Computed values

Calculations on Fe₂CrO₄ (Imma, no. 74) with PBEsol yield a net magnetization of 0.32 μB per atom. Experiment gives Fe2CrO4 (spinel, Fd-3m) a saturation moment per atom of 0.343 μB. Calculations on HgZnTe2 (P3m1) (+1.5% uniaxial strain along [0001]) with PBEsol yield an average volume per atom of 31.4 Å3/atom. With PBEsol, we obtain for ordered Ge₁.₅Si₁.₅N₄ (Pm, no. 6) (biaxial ε∥ = -1.5%, (001) plane) an average electron effective mass of 0.37 m0. With PBE, we obtain for ordered Sn₀.₇₅Si₀.₂₅ (P3m1, no. 156) (remark: doubtful: it includes the strain energy of another functional's geometry) a ΔEf of 0.14 eV per atom. Calculations on Hf₂CSi (Pmmn, no. 59) (P = 6 GPa) with PBEsol yield a theoretical band gap of 0.00 eV. Calculations on CsSrWNbO₆ (F4̄3m, no. 216) with PBE yield an average volume per atom of 13.6 Å3/atom. With PBE, we obtain for Sr₄As₂O (I4/mmm, no. 139) a harmonic mean of the directional hole effective masses of 0.351 m0. Calculations on Zn₃Hg₃Se₂Te₄ (P3m1, no. 156) with Stillinger-Weber (force field) (remark: without LO-TO splitting) yield an ω_max(Γ) of 305 cm^-1. With revPBE, we obtain for cubic double perovskite Ba₂BiSbO₆ (biaxial ε∥ = -1.2%, (001) plane) a theoretical minimum vertical band gap of 3.039 eV. Calculations on Co₃Si₂ (P6̄m2, no. 187) with AM05 yield an average volume per atom of 11.4 Å3/atom. Calculations on ordered Zr₀.₅Ti₄.₅Ge₃ (Amm2, no. 38) (+1.6% (010) biaxial strain, out-of-plane dimension fixed) with PET-OMat-S (machine-learned potential) yield a strain energy of 6.931 meV per atom and a mean in-plane normal stress in the tension-positive convention of 4.030 GPa. Calculations on Pt₂NiCu₉ (P4/mmm, no. 123) (+3.6% shear deformation between [001] and [100]) with PBEsol yield a mean nearest-neighbor separation of 2.493 Å, a shortest Pt–X distance (X in the first shell) of 2.545 Å and a largest Pt–ligand distance in the first coordination shell of 2.641 Å. With PBEsol, we obtain for spinel MgSc₂S₄ a theoretical minimum vertical band gap of 1.454 eV. Experiment gives it a band gap of 3.0 eV (powder, 300 K, optical). With r2SCAN, we obtain for CoNi₄Si₁₀ (I4/m, no. 87) (biaxial ε∥ = -2%, (001) plane) (remark: doubtful) a strain energy of 7.688 meV per atom. Calculations on antifluorite Na2S (Fm-3m) with LDA (remark: without LO-TO splitting) yield an ω_max(Γ) of 220 cm^-1. With LDA, we obtain for Al₂NP (P6̄m2, no. 187) an average electron effective mass of 0.13 m0. With PET-OMat-S (machine-learned potential), we obtain for Co₄B₃ (C2/c, no. 15) a Voigt–Reuss–Hill shear modulus of 95.97 GPa, a VRH-averaged elastic modulus E of 256.4 GPa, a ν_VRH of 0.336, a longitudinal sound speed in the polycrystalline material of 7.104 km s⁻¹, a polycrystalline transverse sound velocity of 3.532 km s⁻¹ and a θD^el of 583.5 K. With PBE, we obtain for Rb₂Sn₂O₅ (P4/mmm, no. 123) (uniaxial strain ∥ [100]: -1.2%) an electronic DOS in a window of about ±0.2 eV centered on the Fermi energy of 0.099 states/eV per atom, a strain energy of 0.379 meV per atom and a longitudinal stress in uniaxial tension (+) or compression (−) of -0.606 GPa. With PW91, we obtain for a nanosheet of PtSSe (remark: doubtful) an ionization potential (IP) of 6.39 eV. Calculations on ordered In₀.₅Sc₀.₂₅Al₀.₂₅N (Cm, no. 8) with RPBE (remark: doubtful) yield a harmonic mean of the directional hole effective masses of 0.495 m0. Calculations on GeSi7 (Amm2) (-0.5% uniaxial strain along [001]) with PBEsol yield a strain energy of 0.188 meV per atom and a longitudinal stress in uniaxial tension (+) or compression (−) of -0.580 GPa. Calculations on RuBiO3 (Pm-3m) with PBEsol yield a ΔEf of -0.76 eV per atom. With HSE06@PBE, we obtain for YOI (P4/nmm) a theoretical band gap of 4.45 eV. With PBE, we obtain for SrMg₂ (I4/mmm, no. 139) a density of 2.362 g/cm3, a mean nearest-neighbor separation of 3.312 Å, an a of 3.928 Å, a c-axis length of 12.41 Å and a minimum distance from Mg to any other atom of 3.144 Å. Calculations on Ta₅Al₂C₃ (R3̄m, no. 166) with SevenNet-l3i5 (machine-learned potential) (remark: without LO-TO splitting) yield an ω_max(Γ) of 626 cm^-1. Calculations on Mg₂ScV (Pmmm, no. 47) (collinear AFM, moments changing sign from one (001) plane to the next) with PBE yield a theoretical band gap of 0.00 eV. With r2SCAN, we obtain for ordered Sc₀.₆In₀.₂Al₀.₂N (R3m, no. 160) (biaxial ε∥ = +3%, (0001) plane) an average volume per atom of 11.6 Å3/atom. Calculations on cubic perovskite CsCdF₃ (Pm3̄m, no. 221) with r2SCAN yield a ν_VRH of 0.310, a longitudinal sound speed in the polycrystalline material of 4.324 km s⁻¹, a polycrystalline transverse sound velocity of 2.268 km s⁻¹ and a θD^el of 287.8 K. As measured, it has a Poisson's ratio of 0.307 (cubic perovskite, 298 K, Hill average of single-crystal elastic constants, ultrasonic pulse), a longitudinal speed of sound of 4.226 km/s (perovskite (cubic), 298 K, Hill average from single-crystal constants, ultrasonic pulse) and a Debye temperature of 284.2 K (perovskite (cubic), 298 K, from elastic constants, from room-temperature elastic constants, Hill average). Calculations on ordered Ge₀.₅Sn₀.₅O (Imma, no. 74) with HSE06 yield a theoretical band gap of 1.41 eV. Calculations on AlB₂N₃ (P3̄m1, no. 164) with LDA (remark: doubtful: it includes the strain energy of another functional's geometry) yield a ΔEf of -0.81 eV per atom. With r2SCAN, we obtain for CdHgZnTe3 (Cc) (remark: doubtful: it includes the strain energy of another functional's geometry) a ΔEf of -0.43 eV per atom. With MACE-MPA-0 (machine-learned potential), we obtain for CuAu-ordered Ga₀.₅Al₀.₅As an average volume per atom of 23.6 Å3/atom.